HSE06, on the structure from r²SCAN+rVV10, of the electrons alone, at long wavelengths gives SbAsTe2Se (space group P3m1, No. 156) a HSE06-calculated refractive-index anisotropy Δn of 1.859 and a n_HSE06 of 5.126. HSE06, on the structure from r²SCAN+rVV10, of the electrons alone, at long wavelengths predicts that cristobalite-like germanium(IV) selenide (space group I-42d, No. 122) has a HSE06-calculated refractive-index anisotropy Δn of 0.072 and a n_HSE06 of 2.555. Experiment gives GeSe2 (phase not stated) a refractive index of 2.83 (at 589 nm, middle principal value). HSE06, on the structure from r²SCAN+D4, of the electrons alone, at long wavelengths predicts that GeTe (space group Cmc21) has a HSE06-calculated refractive-index anisotropy Δn of 2.377 and a n_HSE06 of 3.675. Measurements on GeTe (distorted rock-salt, R3m) find a refractive index of 6 (electronic part, low-frequency (long-wavelength) limit). HSE06, on the structure from r²SCAN, of the electrons alone, at long wavelengths gives GdAlNb2O6 (space group C2/m, No. 12) a HSE06-calculated refractive-index anisotropy Δn of 0.785 and a n_HSE06 of 2.519. HSE06, on the structure from r²SCAN+D4, of the electrons alone, at long wavelengths gives 2H-MoSe2 (space group P63/mmc) a HSE06-calculated refractive-index anisotropy Δn of 1.474 and a n_HSE06 of 3.549. Experimentally, MoSe2 (P63/mmc) has a size of the birefringence of 1.44 (layered, uniaxial, at 1550 nm, optically negative, spectroscopic ellipsometry) and a refractive index of 4.83 (2H, at 750 nm, Kramers-Kronig reflectivity). HSE06, on the structure from r²SCAN+rVV10, of the electrons alone, at long wavelengths predicts that ordered Sn0.5Ge0.5Te (space group P63mc, No. 186) has a HSE06-calculated refractive-index anisotropy Δn of 0.051 and a n_HSE06 of 4.698. HSE06, on the structure from r²SCAN, of the electrons alone, at long wavelengths predicts that Ca2Zr3O8 (space group C2/m, No. 12) has a HSE06-calculated refractive-index anisotropy Δn of 0.191 and a n_HSE06 of 1.876. HSE06, on the structure from r²SCAN+rVV10, of the electrons alone, at long wavelengths predicts that ordered Hf0.5Ti0.5OS (space group P21, No. 4) has a HSE06-calculated refractive-index anisotropy Δn of 0.055 and a n_HSE06 of 2.801. HSE06, on the structure from r²SCAN+rVV10, of the electrons alone, at long wavelengths predicts that PbHfS3 (space group Cmcm, No. 63) has a HSE06-calculated refractive-index anisotropy Δn of 0.106 and a n_HSE06 of 2.970. HSE06, on the structure from r²SCAN+rVV10, of the electrons alone, at long wavelengths gives galena (lead monosulfide) a HSE06-calculated refractive-index anisotropy Δn of 0.000 and a n_HSE06 of 3.647. In experiments on it, the refractive index is 3.88 (at 413.3 nm). HSE06, on the structure from r²SCAN, of the electrons alone, at long wavelengths predicts that LiNbO3-type ZnTiO3 (space group R3c) has a HSE06-calculated refractive-index anisotropy Δn of 0.130 and a n_HSE06 of 2.229. HSE06, on the structure from r²SCAN+rVV10, of the electrons alone, at long wavelengths predicts that Sn2SiS4 (space group P21, No. 4) has a HSE06-calculated refractive-index anisotropy Δn of 0.219 and a n_HSE06 of 2.683. HSE06, on the structure from r²SCAN+rVV10, of the electrons alone, at long wavelengths predicts that HfGe4S6 (space group R3c, No. 161) has a HSE06-calculated refractive-index anisotropy Δn of 0.103 and a n_HSE06 of 3.144. HSE06, on the structure from r²SCAN+rVV10, of the electrons alone, at long wavelengths predicts that RbLi2ErCl6 (space group P312, No. 149) has a HSE06-calculated refractive-index anisotropy Δn of 0.081 and a n_HSE06 of 1.555.